| crystal | space group | case | measured | theory | calculated E$_{gap}$ [eV] |
|---|---|---|---|---|---|
| K2NiF4-type O$_4$Sr$_2$Zr | - | under 4 GPa pressure | - | PBEsol | 3.17 |
| tetragonal Al$_4$RhRu$_3$ | P4/mmm | P4/mmm-type order, 33% pairs of dissimilar atoms | - | r2SCAN | 0.00 |
| monoclinic Al$_6$Cu$_3$Pt | Pm | +1% strain applied along the [001] axis | - | LDA | 0.00 |
| wurtzite AsGa | - | - | AsGa (phase not stated): band gap 1.42 eV (approximate, undoped) | GW (G0W0 from PBE) | 0.84 |
| C | Fd-3m | at 3 GPa | C (diamond, Fd-3m) at ambient pressure: band gap 5.5 eV (298 K) | HSE06@PBE | 5.27 |
| elpasolite Cl$_6$Cs$_2$LiY | Fm$\bar{3}$m | +2% strain applied along the [110] axis | unstrained Cl6Cs2LiY (Fm-3m): band gap 7.5 eV (estimate from optical spectroscopy) | LDA | 4.70 |
| monoclinic ordered In$_{0.5}$Ga$_{1.5}$O$_3$ | Cm | -3% strain applied along the [100] axis | In0.5Ga1.5O3 (alloy, monoclinic beta-Ga2O3 type (dominant), C2/m): band gap 4.55 eV (film) | GLLB-SC | 3.81 |
| orthorhombic ordered In$_{0.5}$Al$_{0.5}$P$_{0.5}$As$_{0.5}$ | Pmm2 | +1% strain applied along the [001] axis | - | GW (G0W0 from PBE) | 1.65 |
| tetragonal ordered BaTi$_{0.5}$Zr$_{0.5}$O$_3$ | P4/mmm | under 3 GPa pressure | BaTi0.5Zr0.5O3 (alloy, Pm-3m) at ambient pressure: band gap 3.3 eV (diffuse reflectance) | HSE03 | 2.98 |
| trigonal MgN$_2$Si | P3m1 | (0001)-plane biaxial strain: +0.5% | unstrained MgN2Si (wurtzite-type superstructure, orthorhombic, Pna21): band gap 5.6 eV (powder, X-ray absorption and emission spectroscopy) | RPBE | 1.33 |
| Ga6AsSb5 | Pm | - | - | PBEsol | 0.00 |
| trigonal Al$_3$Ga$_2$N$_6$Y | P3m1 | +3% (11$\bar{2}$0) biaxial strain, out-of-plane dimension fixed | - | HSE06@PBE | 2.81 |